Calculated properties

* GaInN2 in P3m1, trigonal, -1% equibiaxial strain in (0001): GFN1-xTB (tight binding) atomic volume 14.8 Å^3/atom
* 2H-AlN: LDA atomic volume 10.1 Å^3/atom; vs experiment: volume 10.43 Å³/atom (diffraction)
* GaInAsSb in Pmm2, orthorhombic, uniaxial strain ∥ [010]: -0.75%: PET-OMat-S (machine-learned potential) atomic volume 29.8 Å^3/atom
* TaMn in Cmmm, orthorhombic: GGA-PBEsol atomic volume 14.2 Å^3/atom
* GeSi3 in P-4m2, tetragonal: PET-OMAD-S (machine-learned potential) atomic volume 20.6 Å^3/atom
* CsCl-type IrGa in Pm-3m: RPBE atomic volume 14.6 Å^3/atom; vs experiment: volume 13.55 Å³/atom (diffraction)
* TiO2 in P3221, -0.8% biaxial strain in the (0001) plane: GGA-PBE atomic volume 20.0 Å^3/atom; vs experiment: unstrained TiO2 (P42/mnm): volume 10.38 Å³/atom (diffraction)
* TaNbN2 in C2/m, -1.6% uniaxial strain along [100]: GGA-PBE atomic volume 10.8 Å^3/atom
* Bi5SbSe4Te5 in Cm, monoclinic: MACE-MPA-0 (machine-learned potential) atomic volume 33.8 Å^3/atom
* CuI in P4/nmm, tetragonal: r2SCAN+rVV10 atomic volume 26.2 Å^3/atom; vs experiment: CuI (F-43m): volume 27.74 Å³/atom (diffraction)
* WS2 in P63/mmc, hexagonal, at 3 GPa: vdW-DF atomic volume 18.5 Å^3/atom; vs experiment: WS2 (P63/mmc) at ambient pressure: volume 17.68 Å³/atom (diffraction)
* Al3Mg in Cmmm, orthorhombic, -1.5% equibiaxial strain in (001): PBE+D4 atomic volume 17.0 Å^3/atom